orthorhombic Na₄AuCoO₅ in Cmcm / r²SCAN+rVV10 / computed widest gap in the density of states around E_F 1.756 eV / computed energy separation between the highest filled and lowest empty states 1.756 eV
wurtzite-stannite Cu₂CdGeSe₄, As atom occupying a Se lattice site (As_{Se}) (site 3 of 3), 1 of 16 replaced / DFT-HSE06 / computed widest gap in the density of states around E_F 0.824 eV / computed energy separation between the highest filled and lowest empty states 0.000 eV [experimental value: undoped Cu2CdGeSe4 (Pmn21): band gap 1.27 eV (powder, external quantum efficiency edge)]
rhombohedral In₇Te₁₀ in R32 / DD-RSH-CAM / computed widest gap in the density of states around E_F 1.787 eV / computed energy separation between the highest filled and lowest empty states 1.787 eV
monoclinic Ba₄SbBr₅ in C2/m, Te atom occupying a Br lattice site (Te_{Br}) (3-fold site), 1 of 15 replaced / DFT-PBEsol (remark: doubtful: it relaxed to a cell whose proportions differ from the given one's by over 8%) / computed widest gap in the density of states around E_F 1.549 eV / computed energy separation between the highest filled and lowest empty states 0.000 eV
wurtzite MgTe in P6₃mc, Re atom occupying a Mg lattice site (Re_{Mg}), 1 of 24 replaced / DFT-r2SCAN / computed widest gap in the density of states around E_F 1.693 eV / computed energy separation between the highest filled and lowest empty states 1.693 eV [experimental value: undoped MgTe (β, wurtzite, P63mc): band gap 3.49 eV (direct)]
hexagonal La₃CuSiS₇ in P6₃, Te atom occupying a S lattice site (Te_{S}) (site 2 of 3), 1 of 14 replaced / DFT-HSE06 / computed widest gap in the density of states around E_F 2.511 eV / computed energy separation between the highest filled and lowest empty states 2.511 eV
chalcopyrite CuAlSe₂ / DFT-HSE06 / computed widest gap in the density of states around E_F 2.278 eV / computed energy separation between the highest filled and lowest empty states 2.278 eV [experimental value: band gap 2.6 eV]
NaBa2O6I in I4/mmm, F substituting for O, 1 in 18 / HSEsol / computed widest gap in the density of states around E_F 1.530 eV / computed energy separation between the highest filled and lowest empty states 1.427 eV / net spin magnetic moment per cell 1 μB / largest local spin magnetic moment μ_spin 0.216 μB
trigonal BeCdSSe in P3m1, neutral vacant S site (Va_{S}), cell size N_atoms = 36 / DFT-HSE06 / computed widest gap in the density of states around E_F 1.959 eV / computed energy separation between the highest filled and lowest empty states 1.959 eV
orthorhombic K₂H₂AlOF₅ in Cmcm, Sn atom occupying an Al lattice site (Sn_{Al}), 1 of 4 replaced / HISS / computed widest gap in the density of states around E_F 4.671 eV / computed energy separation between the highest filled and lowest empty states 1.996 eV / net spin magnetic moment per cell 1 μB
ilmenite-type CaSnO₃, Cu atom occupying a Sn lattice site (Cu_{Sn}), 1 of 6 replaced / DFT-PBEsol / computed widest gap in the density of states around E_F 2.093 eV / computed energy separation between the highest filled and lowest empty states 0.000 eV [experimental value: undoped CaSnO3 (R-3): band gap 4.4 eV (powder, optical absorption)]
triclinic TlHSnF₆ in P1 / HSEsol / computed widest gap in the density of states around E_F 5.576 eV / computed energy separation between the highest filled and lowest empty states 5.576 eV
rhombohedral CsAlC₂O₆ in R3̄, neutral Al interstitial (Alᵢ), cell size N_atoms = 40 / DFT-HSE06 / computed widest gap in the density of states around E_F 2.386 eV / computed energy separation between the highest filled and lowest empty states 2.386 eV / net spin magnetic moment per cell 1 μB / largest local spin magnetic moment μ_spin 0.377 μB
ZnGa2SnN4 in I-4, neutral Zn-on-Sn antisite, 40-atom cell / DFT-HSE06 (remark: doubtful: the k-mesh, or the interpolation on it, may be too coarse) / computed widest gap in the density of states around E_F 1.753 eV / net spin magnetic moment per cell 0.250 μB / largest local spin magnetic moment μ_spin 0.047 μB
Ba2La2CoTe2O12 in R-3, neutral O vacancy (next to 1 Co and 1 Te), 38-atom cell / DFT-r2SCAN / computed widest gap in the density of states around E_F 1.095 eV / computed energy separation between the highest filled and lowest empty states 1.095 eV
rhombohedral ordered PbSe₀.₆₂₅Te₀.₃₇₅ in R3̄m / DFT-HSE06 / computed widest gap in the density of states around E_F 0.919 eV / computed energy separation between the highest filled and lowest empty states 0.919 eV
orthorhombic SrSnO₃ in Imma, Pt atom occupying a Sn lattice site (Pt_{Sn}), 1 of 6 replaced / rev-vdW-DF2 / computed widest gap in the density of states around E_F 1.459 eV / computed energy separation between the highest filled and lowest empty states 1.459 eV [experimental value: undoped SrSnO3 (Pnma): band gap 4.0 eV (approximate value)]
stannite Cu2CdSnS4 in I-42m, Ag substituting for Cu, 1 in 8 / DFT-HSE06 (remark: doubtful) / computed widest gap in the density of states around E_F 1.123 eV [experimental value: undoped Cu2CdSnS4 (tetragonal, I-42m): band gap 1.4 eV]
AsP₃, Te atom occupying an As lattice site (Te_{As}) in a sheet, 1 of 12 replaced / DFT-HSE06 / computed widest gap in the density of states around E_F 1.315 eV / computed energy separation between the highest filled and lowest empty states 1.315 eV / net spin magnetic moment per cell 1 μB / largest local spin magnetic moment μ_spin 0.343 μB
AgAlSe2 in P-4m2, Sn substituting for Al, 1 in 8 / DD-r²SCANH (remark: doubtful) / computed widest gap in the density of states around E_F 0.764 eV [experimental value: undoped AgAlSe2 (chalcopyrite, I-42d): band gap 2.55 eV]
orthorhombic ordered Si₀.₅Ge₀.₂Sn₀.₃ in Imm2 / HSE12s / computed widest gap in the density of states around E_F 0.433 eV / computed energy separation between the highest filled and lowest empty states 0.433 eV
tetragonal Sr₂SnO₄ in P4₂/ncm, As atom occupying an O lattice site (As_{O}) (site 3 of 3), 1 of 16 replaced / DFT-HSE06 / computed widest gap in the density of states around E_F 2.506 eV / computed energy separation between the highest filled and lowest empty states 0.000 eV [experimental value: undoped Sr2SnO4 (Cmce): optical gap 4.6 eV (roughly, at an unstated temperature, by optical absorption)]
VSe₂H, nanosheet / HISS / computed widest gap in the density of states around E_F 2.608 eV / computed energy separation between the highest filled and lowest empty states 2.608 eV
tetragonal Cd₃Se₂Te in I4̄m2, neutral Se interstitial (Seᵢ), cell size N_atoms = 30 / r²SCAN0 / computed widest gap in the density of states around E_F 2.441 eV / computed energy separation between the highest filled and lowest empty states 2.441 eV
trigonal CsAgZrF₆ in P312, neutral Ar interstitial (Arᵢ), cell size N_atoms = 27 / DD-r²SCANH / computed widest gap in the density of states around E_F 9.165 eV / computed energy separation between the highest filled and lowest empty states 9.165 eV
rhombohedral AlCl₃ in R3̄, neutral vacant Cl site (Va_{Cl}), cell size N_atoms = 32 / RS-DDH / computed widest gap in the density of states around E_F 3.422 eV / computed energy separation between the highest filled and lowest empty states 3.337 eV / net spin magnetic moment per cell 1 μB / largest local spin magnetic moment μ_spin 0.115 μB
monoclinic Li₃H₃N₂ in Pm / DD-r²SCANH / computed widest gap in the density of states around E_F 4.699 eV / computed energy separation between the highest filled and lowest empty states 4.699 eV
BiBr in P-1 / HSE06+D3(BJ) / computed widest gap in the density of states around E_F 0.999 eV / computed energy separation between the highest filled and lowest empty states 0.999 eV [experimental value: BiBr (C2/m): band gap 0.26 eV (4.2 K, scanning tunnelling spectroscopy away from step edges)]
CsAg3Se2 in C2/m, Mg substituting for Ag (next to 6 Ag and 3 Se), 1 in 18 / DFT-HSE06 / computed widest gap in the density of states around E_F 1.026 eV / computed energy separation between the highest filled and lowest empty states 0.000 eV
tetragonal KAuC₂ in P4/mmm, Ag atom occupying an Au lattice site (Ag_{Au}), 1 of 8 replaced / DD-r²SCANH / computed widest gap in the density of states around E_F 3.616 eV / computed energy separation between the highest filled and lowest empty states 3.616 eV
cubic ordered FrCl₀.₂₅Br₀.₇₅ in Pm3̄m, S atom occupying a Br lattice site (S_{Br}), 1 of 12 replaced / DD-r²SCANH (remark: doubtful) / computed widest gap in the density of states around E_F 4.349 eV
triclinic NiF₄ in P1̄, O atom occupying a F lattice site (O_{F}) (3-fold site), 1 of 28 replaced / DFT-r2SCAN / computed widest gap in the density of states around E_F 1.636 eV / computed energy separation between the highest filled and lowest empty states 1.043 eV